{"compound": "ScTaAl2", "space_group": "Pmn21", "system": "+2% biaxial strain in the (001) plane", "method": "DFT-LDA", "density of states within about 0.2 eV of the Fermi level [states/eV per atom]": 0.642}
{"compound": "NbTaS2Se2", "space_group": "P3m1", "system": "+3% biaxial strain in the (0001) plane, other dimensions held", "method": "PBE+D3(BJ)", "density of states within about 0.2 eV of the Fermi level [states/eV per atom]": 0.877, "energy relative to the unstrained cell [meV/atom]": 22.69, "mean in-plane stress, positive in tension [GPa]": 6.030}
{"compound": "ordered Hf1.5Zr0.5N", "space_group": "No. 38", "system": "at a pressure of 10 GPa", "method": "DFT (PBEsol)", "density of states within about 0.2 eV of the Fermi level [states/eV per atom]": 0.425}
{"compound": "L12 Co3Ta", "system": "(110) plane strained biaxially by -1.5%", "method": "DFT (PBEsol)", "density of states within about 0.2 eV of the Fermi level [states/eV per atom]": 0.940, "mean Fermi velocity [10⁵ m/s]": 2.642, "energy relative to the unstrained cell [meV/atom]": 9.727, "mean in-plane stress, positive in tension [GPa]": -8.847}
{"compound": "hexagonal yttrium disilicide", "method": "WC", "density of states within about 0.2 eV of the Fermi level [states/eV per atom]": 0.580, "mean Fermi velocity [10⁵ m/s]": 6.996}
{"compound": "WTiSi2", "space_group": "Imm2", "system": "-1% uniaxial strain along [001]", "method": "DFT (PBEsol)", "density of states within about 0.2 eV of the Fermi level [states/eV per atom]": 0.360, "mean Fermi velocity [10⁵ m/s]": 5.335, "energy relative to the unstrained cell [meV/atom]": 0.924, "uniaxial stress, positive in tension [GPa]": -1.802}
{"compound": "O5VW", "space_group": "No. 107", "method": "revPBE", "density of states within about 0.2 eV of the Fermi level [states/eV per atom]": 0.333}
{"compound": "Co2Ir", "space_group": "No. 164", "system": "at a pressure of 10 GPa", "method": "DFT (PBEsol)", "remark": "not the ground state", "density of states within about 0.2 eV of the Fermi level [states/eV per atom]": 1.308, "mean Fermi velocity [10⁵ m/s]": 3.236, "spin polarisation near the Fermi level [%]": -13.71, "largest spin moment on one atom [μB]": 1.537}
{"compound": "Ag5CuSn2", "space_group": "No. 25", "system": "uniaxial [100] strain of +1.5%", "method": "r2SCAN meta-GGA", "density of states within about 0.2 eV of the Fermi level [states/eV per atom]": 0.277, "energy relative to the unstrained cell [meV/atom]": 0.909, "uniaxial stress, positive in tension [GPa]": 1.020}
{"compound": "B2Ir3Pt3Ti2", "space_group": "No. 99", "system": "at a pressure of 3 GPa", "method": "DFT (PBE)", "density of states within about 0.2 eV of the Fermi level [states/eV per atom]": 0.500}
{"compound": "NPTi2", "space_group": "No. 123", "system": "at a pressure of 6 GPa", "method": "DFT (PBE)", "density of states within about 0.2 eV of the Fermi level [states/eV per atom]": 0.554, "mean Fermi velocity [10⁵ m/s]": 5.303}
{"compound": "AgAu4In", "space_group": "No. 187", "method": "TPSS", "density of states within about 0.2 eV of the Fermi level [states/eV per atom]": 0.279}
{"compound": "Pb2Pd", "space_group": "No. 140", "system": "at a pressure of 1.5 GPa", "method": "DFT (PBEsol)", "density of states within about 0.2 eV of the Fermi level [states/eV per atom]": 0.481, "melting point [K]": 842.9, "experimental value": "Pb2Pd (I4/mcm) at ambient pressure: melting point 735 K"}
{"compound": "B4FeNi3", "space_group": "No. 6", "method": "DFT (PBEsol)", "density of states within about 0.2 eV of the Fermi level [states/eV per atom]": 0.421, "spin polarisation near the Fermi level [%]": -7.42, "largest spin moment on one atom [μB]": 0.596}
{"compound": "fluorite-type CoSi2", "space_group": "Fm-3m", "system": "-1.5% biaxial strain in the (001) plane", "method": "DFT-LDA", "density of states within about 0.2 eV of the Fermi level [states/eV per atom]": 0.328, "mean Fermi velocity [10⁵ m/s]": 7.705, "energy relative to the unstrained cell [meV/atom]": 4.321, "mean in-plane stress, positive in tension [GPa]": -3.745}
{"compound": "IrCo", "space_group": "R-3m", "method": "r2SCAN meta-GGA", "remark": "not the ground state", "density of states within about 0.2 eV of the Fermi level [states/eV per atom]": 1.150, "mean Fermi velocity [10⁵ m/s]": 3.987, "spin polarisation near the Fermi level [%]": -47.99, "largest spin moment on one atom [μB]": 2.096}